{"compound": "B1 Pd1 Pt1", "space_group": "Pmn21", "method": "HISS", "N(E) within ~0.4 eV of EF [states/eV per atom]": 0.184}
{"compound": "As2 In4 N1 Sb1", "space_group": "P-4m2", "method": "PBEsol", "formation energy from the elements [eV atom⁻¹]": 0.04}
{"compound": "CrCo2", "space_group": "Pnma", "method": "PBEsol", "D_calc [g/cc]": 9.198, "mean nearest-neighbor separation [Å]": 2.399, "lattice parameter a [Å]": 4.248, "cell length b [Å]": 3.903, "lattice constant c [Å]": 7.398, "average of the 12 shortest interatomic distances from the Co site [Å]": 2.435}
{"compound": "Ag2 Mn1 Rh5", "space_group": "I4/mmm", "method": "MACE-MPA-0 (machine-learned potential)", "remark": "not the ground state", "Voigt–Reuss–Hill shear modulus [GPa]": 69.30, "VRH Young's modulus [GPa]": 181.7, "C11 [GPa]": 225.5, "C12 [GPa]": 145.1, "C13 [GPa]": 119.9, "C33 [GPa]": 220.2}
{"compound": "Ag3 Au8", "space_group": "C2/m", "method": "TM", "remark": "doubtful: it includes the strain energy of another functional's geometry", "formation energy from the elements [eV atom⁻¹]": -0.04}
{"compound": "Al1 La2 Pd4 Pt2", "space_group": "C2/m", "system": "under uniaxial strain of +3.6% in the [001] direction", "method": "r²SCAN", "mean atomic volume [Å³ per atom]": 19.3}
{"compound": "Au5 Hf3", "space_group": "P4/mmm", "method": "r²SCAN", "lattice parameter a [Å]": 3.517, "lattice constant c [Å]": 11.99, "D_calc [g/cc]": 17.02, "mean nearest-neighbor separation [Å]": 2.884}
{"compound": "Br6 Ru1 Ti1", "space_group": "P-31m", "system": "biaxial ε∥ = +0.5%, (0001) plane", "method": "r2SCAN+rVV10", "strain energy [meV atom⁻¹]": 0.039, "average in-plane stress (tensile positive) [GPa]": 0.152}
{"compound": "carbon disulfide", "space_group": "P42/mnm", "system": "at 6 GPa", "method": "HSE06+D3", "remark": "without LO-TO splitting", "highest Γ-point phonon frequency [cm-1]": 1556, "experiment": "CS2 (Cmce) at ambient pressure: highest zone-centre phonon 1530 cm⁻¹ (ATR infrared)"}
{"compound": "Al1 Fe4 Si2 V1", "space_group": "R3m", "system": "R3m ordering, 25% unlike pairs", "method": "MACE-MPA-0 (machine-learned potential)", "mean atomic volume [Å³ per atom]": 10.9}
{"compound": "As2 Ga6 N3 Sb1", "space_group": "Cm", "method": "r²SCAN", "lattice parameter a [Å]": 12.09, "cell length b [Å]": 3.615, "lattice constant c [Å]": 10.43, "D_calc [g/cc]": 5.866, "mean nearest-neighbor separation [Å]": 2.099, "∠(a, c) of the conventional cell [degrees]": 114.6}
{"compound": "P4 Pr5 S1", "space_group": "Immm", "method": "PET-OMat-S (machine-learned potential)", "remark": "without LO-TO splitting", "highest Γ-point phonon frequency [cm-1]": 272}
{"compound": "MgTi2TaO6", "space_group": "R3", "system": "+0.8% biaxial strain in the (0001) plane", "method": "r²SCAN", "perpendicular strain ε⊥ along the (0001) normal [%]": -0.872}
{"compound": "Co1 Cu1 Ru1", "space_group": "Pmm2", "method": "LDA (VWN)", "N(E) within ~0.2 eV of EF [states/eV per atom]": 1.270, "degree of spin polarisation around EF [%]": -41.22, "maximum spin magnetic moment on a single atom [μ_B]": 1.539}
{"compound": "Bi1 Cu3 Se4", "space_group": "P-43m", "method": "HSE06", "N(E) within ~0.2 eV of EF [states/eV per atom]": 0.275}
{"compound": "MnFe2PdNi2", "space_group": "Pmmm", "method": "BEEF-vdW", "N(E) within ~0.4 eV of EF [states/eV per atom]": 0.944, "maximum spin magnetic moment on a single atom [μ_B]": 3.005}